Simulation summary

formula	symmetry	theory	volume per atom [Å³ per atom]	experiment
PbCl2-type barium chlorobromide	-	r2SCAN0	31.4	-
Cs3LaCl6	Fm-3m	r2SCAN0	43.7	-
TaHfYO$_{6}$	C2/c	r2SCAN	12.6	-
VPb$_{2}$F$_{6}$	Fm$\bar{3}$m	r2SCAN	14.0	-
NbCo$_{2}$Ge	Fm$\bar{3}$m	r2SCAN	13.1	-
HfLi$_{2}$Cs$_{2}$Te$_{4}$	C222	r2SCAN	38.6	-
double perovskite ReScSr$_{2}$O$_{6}$	-	r2SCAN	12.8	-
K2NiAs2	Cmcm	r2SCAN	26.4	volume = 26.32 Å³/atom (diffraction)
C40 vanadium disilicide	P6$_{4}$22	PBE	12.8	volume = 12.82 Å³/atom (diffraction)
gold sesquioxide (Au$_{2}$O$_{3}$)	Fdd2	r2SCAN	13.2	volume = 12.95 Å³/atom (diffraction)
TlCl3	P63/m	r2SCAN+rVV10	28.0	-
strontium magnesium niobate (Sr$_{3}$MgNb$_{2}$O$_{9}$)	P$\bar{3}$c1	r2SCAN	12.8	-